Computed values

At the GGA-PBEsol level, Pd3Hf (R-3m) (on the lattice of HfNi3) shows a density of states within about 0.4 eV of the Fermi energy of 0.178 states/eV per atom.
According to PBEsol+D3(BJ), MgKSb (P4/nmm) (remark: doubtful) has a hole effective mass (harmonic mean over directions) of 0.501 m_0.
According to GGA-PBE, MnB8C6 (Imma) has a largest atomic spin magnetic moment of 3.700 Bohr magnetons.
According to PET-OMat-S (machine-learned potential), ZrTiSi2 (Pmmm) has a bulk elastic modulus of 115 GPa.
At the MACE-MPA-0 (machine-learned potential) level, Fe2SeS (Pmc21) shows a lowest ω_opt(Γ) (< 0 if imaginary) of 83.40 cm⁻¹.
According to HSE06@PBE, hafnon (hafnium(IV) silicate) (+3.6% uniaxial strain along [100], other dimensions held) has a calculated Eg^dir of 7.381 eV.
According to GW (G0W0@PBE), GaInPAs (Pmm2) has a calculated band gap of 0.98 eV.
According to PET-MAD-S 1.6+D3(BJ) (machine-learned potential), a sheet of CuTe2Cl (+3.6% biaxial strain in its plane) has an E_strained − E_unstrained of 10.12 meV per atom and a mean normal membrane stress (tension positive) of 0.830 N/m.
At the PET-OMat-S (machine-learned potential) level, Mn2OS (P-6m2) (at 10 GPa) shows an average volume per atom of 13.8 Å3/atom.
At the GGA-PBE level, CuPbOF (P4/nmm) shows an average volume per atom of 14.8 Å3/atom.
According to revTPSS, In2SbBi (P4mm) (-1.2% biaxial strain in the (110) plane) (remark: doubtful) has a density of states within about 0.2 eV of the Fermi energy of 0.339 states/eV per atom.
At the GFN1-xTB (tight binding) level, beta-tin Ge (I41/amd) (remark: without LO-TO splitting) shows a maximum zone-center phonon frequency (no LO-TO splitting) of 81 cm⁻¹. In experiments on Ge (diamond type, Fd-3m), the highest zone-centre phonon is 301 cm⁻¹ (Raman scattering).
At the GFN1-xTB (tight binding) level, titanium disulphide (TiS2) (P-3m1) (+2.25% uniaxial strain along [11-20]) (remark: doubtful: it relaxed to a cell whose proportions differ from the given one's by over 8%) shows an average volume per atom of 17.5 Å3/atom. Measurements on unstrained TiS2 (P-3m1) find a volume of 19.14 Å³/atom (diffraction).
At the PET-OMat-S (machine-learned potential) level, Tl2MgZnH6 (Fm-3m) shows a lowest ω_opt(Γ) (< 0 if imaginary) of 44.27 cm⁻¹.
At the PBE+D3(BJ) level, SnSSe (P3m1) (+0.8% biaxial strain in the (0001) plane) shows a strain perpendicular to the (0001) plane of -0.672 %.
According to LDA (VWN), GaAl2As3 (I-4m2) has a calculated Eg^dir of 0.905 eV.
At the HSE level, pyrargyrite silver orthothioantimonite (at 1 GPa) shows a calculated Eg^dir of 2.199 eV.
At the optB88-vdW+U level, cubic perovskite lead(II) titanate (started as Pmmm) shows a total energy with respect to the Pm-3m structure of 0.00 meV per atom.
According to r²SCAN, GaIn3Sb4 (R3m) has an average volume per atom of 33.7 Å3/atom.
According to r²SCAN, GaInAsSb (Pmm2) has a D_calc of 5.514 g/cm3, an average nearest-neighbor distance of 2.591 Å, a unit-cell edge length a of 4.300 Å, a b lattice parameter of 4.336 Å, a unit-cell parameter c of 6.157 Å and an average distance from the As site to its 4 nearest neighbors of 2.594 Å.
According to DFT-LDA, AlRu2Nb (P4/mmm) (+6.75% shear strain between [110] and [001]) has a density of states within about 0.2 eV of the Fermi energy of 0.332 states/eV per atom, an average band velocity magnitude at EF of 4.260 10⁵ m/s, an E_strained − E_unstrained of 22.12 meV per atom and a τ of 7.436 GPa.
According to GGA-PBEsol, zinc silicon nitride (ZnSiN2) (R3m) has a calculated Eg^dir of 0.702 eV.
According to MACE-MPA-0 (machine-learned potential), Mo3Ti (Pm-3n) has a VRH shear modulus G of 32.20 GPa, a VRH Young's modulus of 91.88 GPa, an elastic stiffness coefficient c11 of 351.8 GPa, an elastic stiffness coefficient c12 of 138.4 GPa and an elastic stiffness coefficient c44 of 10.01 GPa.
According to BLYP, NbVCO (R3m) has a calculated band gap of 0.00 eV.
At the PET-OMAD-S (machine-learned potential) level, TiVSi2 (Cmmm) shows a ΔHf of -0.48 eV/atom.
According to GGA-PBE, cubic calcium hafnium oxide has a D_calc of 6.417 g/cm3, an average nearest-neighbor distance of 2.220 Å, a unit-cell edge length a of 4.101 Å and an average distance from the Ca site to its 12 nearest neighbors of 2.900 Å.
At the GGA-PBE level, AlInCu2O4 (P-3m1) (-0.5% uniaxial strain along [0001]) shows an average Poisson strain of 0.186 %.
At the PET-OMat-S (machine-learned potential) level, Al3CuNiRu (Amm2) shows a lowest ω_opt(Γ) (< 0 if imaginary) of 98.98 cm⁻¹.
At the MACE-MPA-0+D3(BJ) (machine-learned potential) level, BST 50/50 (BaSrTi2O6) (P4/mmm) shows an average volume per atom of 12.4 Å3/atom.
At the GGA-PBE level, Bi2VCr (P-3m1) shows a magnetization M of 1.20 Bohr magnetons per atom.
According to MACE-MPA-0 (machine-learned potential), lithium hydride (LiH) (Fm-3m) (+3% uniaxial strain along [110], other dimensions held) has an E_strained − E_unstrained of 2.091 meV per atom and a uniaxial stress (+ tensile, − compressive) of 2.687 GPa.
According to GGA-PBE, NbZr2Hf2N5 (R3m) (-4.5% biaxial strain in the (0001) plane) has a calculated band gap of 0.00 eV.